Calculations on RbGeVCl6 (space group P312, No. 149) with LDA yield a magnetic moment of 0.22 μB/atom.
With PET-MAD-S 1.6 (machine-learned potential), we obtain for SrCaAg3 (space group Cmcm, No. 63) a volume per atom of 26.7 A^3/atom.
Calculations on an ultrathin sheet of Sn2NiF6 (space group P-3, No. 147) (number of layers: 2) with HSE06 yield an effective mass of electrons of 1.29 m_0.
Calculations on β-cristobalite-type germanium oxide (space group I-42d, No. 122) with M11-L yield a strong-absorption onset (α = 10 μm⁻¹) of 5.181 eV, an optical reflectivity at a wavelength of 589 nm of 5.864 %, a refractive index n (λ = 589 nm) of 1.639, a k at 589 nm of 0.000, a refractive index n (λ = 193 nm) of 1.884 and a k at 193 nm of 0.461. Experiment gives GeO2 (amorphous) a refractive index of 1.571.
Calculations on the As_O defect (site 1 of 4) in Ag2ZnSiO4 (space group Pc, No. 7) (1 out of 16) with r2SCAN+D4 yield a total magnetization of the cell of 1 μ_B and a max. atomic spin moment ms of 0.160 μ_B.
With PBEsol, we obtain for Fe substituting for V in Fr2VBr6 (space group Fm-3m) (1 in 4) a density of states N(E) averaged over approximately EF ± 0.4 eV of 0.477 states/eV per atom, a spin polarization near the Fermi level of 48.80 %, a total magnetization of the cell of 4.867 μ_B and a max. atomic spin moment ms of 1.859 μ_B.
Calculations on the Ir_Si defect in beta1-trinickel silicide (1 out of 8) with PBEsol yield a substitution energy of 3.10 eV.
Calculations on the (10-10) surface of CaPtAl (space group P-62m) (17.8 Å film) with PET-OMat-S (machine-learned potential) yield a surface energy per unit area of 0.89 J m⁻².
Calculations on a (010) thin film of thallous fluoride (TlF) (about 9 Å thick, with potassium in place of the outermost thallium) with GW (G0W0 from r2SCAN) (remark: doubtful) yield a computed min. direct gap of 6.434 eV.
With r²SCAN, we obtain for Mn3Ga (space group P21/m, No. 11) (remark: doubtful: the cell isn't fully relaxed) a density of states N(E) averaged over approximately EF ± 0.4 eV of 0.750 states/eV per atom, a spin polarization near the Fermi level of 2.29 % and a max. atomic spin moment ms of 3.726 μ_B. Experiment gives Mn3Ga (I4/mmm) an ordered moment of 3 μB (powder, for Mn, neutron diffraction).
Calculations on Ti3Ir2CoIn2Al (space group Amm2, No. 38) with LDA yield a magnetic moment of 0.03 μB/atom.
Calculations on Ru5Ni3 (space group P-6m2) with SevenNet-0 (machine-learned potential) yield an isotropic shear modulus μ (Hill approximation) of 35.57 GPa, a polycrystalline Young's modulus (Hill) of 102.1 GPa, a single-crystal elastic constant C11 of 370.1 GPa, a single-crystal elastic constant C12 of 316.9 GPa, a single-crystal elastic constant C13 of 167.1 GPa and a single-crystal elastic constant C33 of 344.4 GPa.
Calculations on orthorhombic AgCNS (space group Pnnm, No. 58) with r²SCAN yield a computed widest band gap in the vicinity of the Fermi level of 2.739 eV and a computed ε(lowest unoccupied) − ε(highest occupied) of 2.739 eV. Experimentally, AgCNS (C2/c) has a band gap of 3.4 eV (powder, nanostructure, diffuse reflectance).
Calculations on Ca2AgInSe4 (space group I-42m, No. 121) with PBEsol yield an isotropic shear modulus μ (Hill approximation) of 4.34 GPa, a polycrystalline Young's modulus (Hill) of 12.58 GPa, a single-crystal elastic constant C11 of 45.07 GPa, a single-crystal elastic constant C12 of 41.48 GPa, a single-crystal elastic constant C13 of 38.57 GPa and a single-crystal elastic constant C33 of 48.69 GPa.
Calculations on a neutral Nb vacancy (next to 6 N) in Nb2CN (space group P-6m2) (32-atom cell, from the pure elements) with HSE06 (remark: doubtful: it includes the strain energy of another functional's geometry) yield a defect formation enthalpy ΔHf of 3.66 eV.
Calculations on a (0001) slab of PtPd3Bi8 (space group R-3, No. 148) (thickness t = 11.7 Å) with MS-PBEl yield a density of states N(E) averaged over approximately EF ± 0.2 eV of 0.445 states/eV per atom.
Calculations on the (11-20) surface of C40 NbSi2 (space group P6422) (6.4 Å film) with r²SCAN yield a computed band gap of 0.00 eV. Measurements on bulk NbSi2 (P6222) find a band gap of 0 eV (a metal, no gap).
With PBEsol, we obtain for a neutral Cu vacancy (16-fold site) in LaCu5 (space group F-43m) (24-atom cell) a density of states N(E) averaged over approximately EF ± 0.4 eV of 0.470 states/eV per atom.
Calculations on BiSb5Te8 (space group Immm, No. 71) with AM05 (remark: doubtful: it includes the strain energy of another functional's geometry) yield a mixing enthalpy with respect to Cmmm Bi3Te4 and Cmmm Sb3Te4 of -3.749 meV/atom.
Calculations on In5GaSe3S3 (space group Cm, No. 8) with optPBE-vdW yield a computed band gap of 0.70 eV.
Calculations on a (001) slab of ScFe4P2 (space group P42/mnm, No. 136) (thickness t = 8.8 Å) with MACE-MPA-0 (machine-learned potential) yield a surface energy per unit area of 2.02 J m⁻².
With PBEsol, we obtain for MgTiNi (space group P4/nmm, No. 129) a formation energy from the elements of -0.25 eV/atom.
Calculations on the In_Zn defect in ordered Mg2.5Zn0.5Ga (space group P63/mmc, No. 194) (1 out of 6) with HISS (remark: doubtful) yield a density of states N(E) averaged over approximately EF ± 0.4 eV of 0.220 states/eV per atom.
With HSE06, we obtain for the Rh_Ge defect in GeBi2Te4 (space group R-3m, No. 166) (1 out of 4) a computed widest band gap in the vicinity of the Fermi level of 0.629 eV and a computed ε(lowest unoccupied) − ε(highest occupied) of 0.000 eV. Experiment gives undoped GeBi2Te4 (R-3m) a band gap of 0.2 eV.